{"compound": "ordered Ag2Te0.75Se0.25", "space_group": "#1", "method": "DFT-PBEsol", "mean atomic volume [Å3/atom]": 21.4}
{"compound": "TiAlO3", "space_group": "#148", "system": "-0.5% (0001) biaxial strain", "method": "DFT-r2SCAN", "mean atomic volume [Å3/atom]": 9.5}
{"compound": "KSrCO3F", "space_group": "#187", "system": "-3% (0001) biaxial strain", "method": "DFT-PBEsol", "mean atomic volume [Å3/atom]": 15.2, "observed": "unstrained KSrCO3F (P-6m2): volume = 16.07 Å³/atom (293 K, diffraction)"}
{"compound": "SrNiSi3", "space_group": "#42", "method": "DFT-r2SCAN", "mean atomic volume [Å3/atom]": 17.0}
{"compound": "CuBO2", "space_group": "I-42d", "method": "optB88-vdW", "mean atomic volume [Å3/atom]": 8.2}
{"compound": "Ba2SH2", "space_group": "#139", "method": "PET-MAD-S 1.6 (machine-learned potential)", "mean atomic volume [Å3/atom]": 22.8}
{"compound": "Cs2NaRhCl6", "space_group": "#164", "method": "DFT-r2SCAN", "mean atomic volume [Å3/atom]": 29.7}
{"compound": "Si5C3Ge2", "space_group": "#119", "method": "DFT-r2SCAN", "mean atomic volume [Å3/atom]": 13.9}
{"compound": "SbS2", "space_group": "#12", "system": "+0.5% (001) biaxial strain", "method": "PET-MAD-S 1.6+D3(BJ) (machine-learned potential)", "mean atomic volume [Å3/atom]": 23.3}
{"compound": "Ga6AlN7", "space_group": "I-4m2", "method": "PET-OMat-S (machine-learned potential)", "mean atomic volume [Å3/atom]": 11.6}
{"compound": "Ba2CuZn", "space_group": "#160", "system": "at 1.5 gigapascals", "method": "DFT-HSE06", "mean atomic volume [Å3/atom]": 35.9}
{"compound": "TiOsP", "space_group": "#189", "method": "PET-MAD-S 1.6 (machine-learned potential)", "mean atomic volume [Å3/atom]": 13.9}
{"compound": "SrBeSbH", "space_group": "P3m1", "system": "-3% uniaxial strain along [0001]", "method": "DFT-HSE06", "mean atomic volume [Å3/atom]": 18.6}
{"compound": "hexagonal close-packed Al", "method": "DFT-PBEsol", "mean atomic volume [Å3/atom]": 16.3, "observed": "Al (Fm-3m): volume = 16.60 Å³/atom (diffraction)"}
{"compound": "Na2RuCl6", "space_group": "#148", "method": "r2SCAN+rVV10", "mean atomic volume [Å3/atom]": 23.1}
{"compound": "AuNiSn", "space_group": "P4/nmm", "method": "DFT-PBEsol", "mean atomic volume [Å3/atom]": 17.0}
{"compound": "LuNbAl4", "space_group": "#216", "method": "DFT-PBEsol", "mean atomic volume [Å3/atom]": 17.1}
{"compound": "LaZnAsN", "space_group": "R3m", "method": "DFT-r2SCAN", "mean atomic volume [Å3/atom]": 20.8}
{"compound": "VAuGa", "space_group": "#189", "method": "BEEF-vdW", "remark": "not the ground state", "mean atomic volume [Å3/atom]": 16.8}
{"compound": "HfTiN2S", "space_group": "#107", "method": "DFT-HSE06", "mean atomic volume [Å3/atom]": 18.2}
{"compound": "LiNaSO4", "space_group": "#82", "method": "PBEsol+D3", "mean atomic volume [Å3/atom]": 13.4, "observed": "LiNaSO4 (P31c): volume = 11.83 Å³/atom (296 K, diffraction)"}
{"compound": "MgLaPt2Al2", "space_group": "P-3m1", "method": "DFT-PBEsol", "mean atomic volume [Å3/atom]": 19.3}
{"compound": "Mg4CdS5", "space_group": "I-4m2", "method": "DFT-PBEsol", "mean atomic volume [Å3/atom]": 23.0}
{"compound": "TiNb2Ir9", "space_group": "#164", "method": "DFT (LDA)", "mean atomic volume [Å3/atom]": 14.2}